SnCu2Ag (No. 63) by MACE-MPA-0 (machine-learned potential) → atomic volume 16.1 Å3/atom
Rh2YSi2 (No. 139) by PET-OMat-S (machine-learned potential) → atomic volume 16.5 Å3/atom
MgO (No. 225) by LDA → atomic volume 9.2 Å3/atom [measured: volume 9.34 Å³/atom (diffraction)]
ScInAl2O6 (R3) by PBEsol → atomic volume 10.0 Å3/atom
Pd3PtGe2Si2 (Pm) by PBEsol → atomic volume 15.3 Å3/atom
MoCrRe2O12 (No. 139) by PBE → atomic volume 13.2 Å3/atom
Ta2NbSi6 (No. 21) by PBEsol → atomic volume 14.3 Å3/atom
TaLaO4 (No. 119) by PBE → atomic volume 16.4 Å3/atom [measured: TaLaO4 (Cmc21): volume 13.61 Å³/atom (diffraction)]